Computed values

CuTa3O8 (space group C2/m); HSE06; theoretical smallest direct band-gap energy E<sub>g</sub>,dir 2.55 eV; bandgap calculated with spin–orbit coupling (SOC) 2.49 eV
Ba<sub>3</sub>AlAs<sub>3</sub> (space group No. 64); HSE06; theoretical smallest direct band-gap energy E<sub>g</sub>,dir 1.30 eV
K<sub>2</sub>Gd<sub>2</sub>Sb<sub>2</sub>Se<sub>9</sub> (space group No. 12); HSE06; theoretical smallest direct band-gap energy E<sub>g</sub>,dir 1.62 eV
CuAu-ordered GaAlAs<sub>2</sub>; HSE06; theoretical smallest direct band-gap energy E<sub>g</sub>,dir 1.91 eV; bandgap calculated with spin–orbit coupling (SOC) 1.73 eV
Ba<sub>2</sub>Co(PO<sub>4</sub>)<sub>2</sub> (space group No. 14); r²SCAN+U; theoretical smallest direct band-gap energy E<sub>g</sub>,dir 3.77 eV
Ag<sub>2</sub>Zn<sub>2</sub>W<sub>2</sub>O<sub>9</sub> (space group No. 165); HSE06; theoretical smallest direct band-gap energy E<sub>g</sub>,dir 3.41 eV; bandgap calculated with spin–orbit coupling (SOC) 3.34 eV; D<sub>calc</sub> 7.55 g cm⁻³; formation energy with respect to competing phases 40 meV per atom
Ag<sub>2</sub>GeTeS<sub>2</sub> (space group No. 44); HSE06; theoretical smallest direct band-gap energy E<sub>g</sub>,dir 0.98 eV
Nd3FeO6 (space group Cmc21); HSE06 (remark: 4f levels left out); theoretical smallest direct band-gap energy E<sub>g</sub>,dir 4.70 eV
ScInN<sub>2</sub> (space group No. 26); HSE06; theoretical smallest direct band-gap energy E<sub>g</sub>,dir 3.25 eV
Sc<sub>7</sub>TaW<sub>12</sub>O<sub>48</sub> (space group No. 1); HSEsol; theoretical smallest direct band-gap energy E<sub>g</sub>,dir 0.54 eV; D<sub>calc</sub> 4.65 g cm⁻³; formation energy with respect to competing phases 41 meV per atom
SrV<sub>3</sub>O<sub>6</sub> (space group No. 71); HSE06; theoretical smallest direct band-gap energy E<sub>g</sub>,dir 1.27 eV
pirquitasite (Ag<sub>2</sub>ZnSnS<sub>4</sub>) (space group No. 82); HSE06; theoretical smallest direct band-gap energy E<sub>g</sub>,dir 1.64 eV; bandgap calculated with spin–orbit coupling (SOC) 1.64 eV
TiNb<sub>3</sub>O<sub>6</sub> (space group No. 148); HSE06; theoretical smallest direct band-gap energy E<sub>g</sub>,dir 1.53 eV; bandgap calculated with spin–orbit coupling (SOC) 1.36 eV
Ge4Sb2Te7 (space group R-3m); HSE06; theoretical smallest direct band-gap energy E<sub>g</sub>,dir 0.63 eV
Ba<sub>2</sub>HfO<sub>4</sub> (space group No. 139); HSE06; theoretical smallest direct band-gap energy E<sub>g</sub>,dir 5.05 eV
Ge<sub>2</sub>SeS (space group No. 26); HSE06; theoretical smallest direct band-gap energy E<sub>g</sub>,dir 1.62 eV [observed: Ge2SeS (alloy, Pnma): smallest direct gap 1.38 eV (polarised absorption and photoreflectance)]
SbAsTe<sub>3</sub> (space group No. 12); HSE06; theoretical smallest direct band-gap energy E<sub>g</sub>,dir 0.64 eV; bandgap calculated with spin–orbit coupling (SOC) 0.35 eV
AgMn<sub>6</sub>(P<sub>3</sub>O<sub>10</sub>)(P<sub>2</sub>O<sub>7</sub>)<sub>2</sub> (space group No. 11); r²SCAN+U; theoretical smallest direct band-gap energy E<sub>g</sub>,dir 2.90 eV; bandgap calculated with spin–orbit coupling (SOC) 2.56 eV
β-Ag<sub>2</sub>MoO<sub>4</sub>; HSE06; theoretical smallest direct band-gap energy E<sub>g</sub>,dir 3.65 eV; D<sub>calc</sub> 6.03 g cm⁻³; formation energy with respect to competing phases -33 meV per atom [observed: optical gap 3.38 eV (the highest of five samples, the lowest being 3.30 eV, at an unstated temperature, by diffuse reflectance, on a powder), density 6.179 g/cm³ (spinel (H1_1))]
Ag<sub>2</sub>HgSiTe<sub>4</sub> (space group No. 82); HSE06; theoretical smallest direct band-gap energy E<sub>g</sub>,dir 1.17 eV
Sr<sub>2</sub>P<sub>2</sub>Se<sub>6</sub> (space group No. 14); HSE06; theoretical smallest direct band-gap energy E<sub>g</sub>,dir 3.18 eV
Sr<sub>3</sub>MnTi<sub>2</sub>O<sub>9</sub> (space group No. 123); HSE06; theoretical smallest direct band-gap energy E<sub>g</sub>,dir 1.71 eV
MgHgSe<sub>2</sub> (space group No. 122); HSE06; theoretical smallest direct band-gap energy E<sub>g</sub>,dir 1.66 eV; bandgap calculated with spin–orbit coupling (SOC) 1.54 eV
Al<sub>4</sub>SnSb<sub>2</sub>Te (space group No. 121); HSE06; theoretical smallest direct band-gap energy E<sub>g</sub>,dir 1.74 eV; bandgap calculated with spin–orbit coupling (SOC) 1.43 eV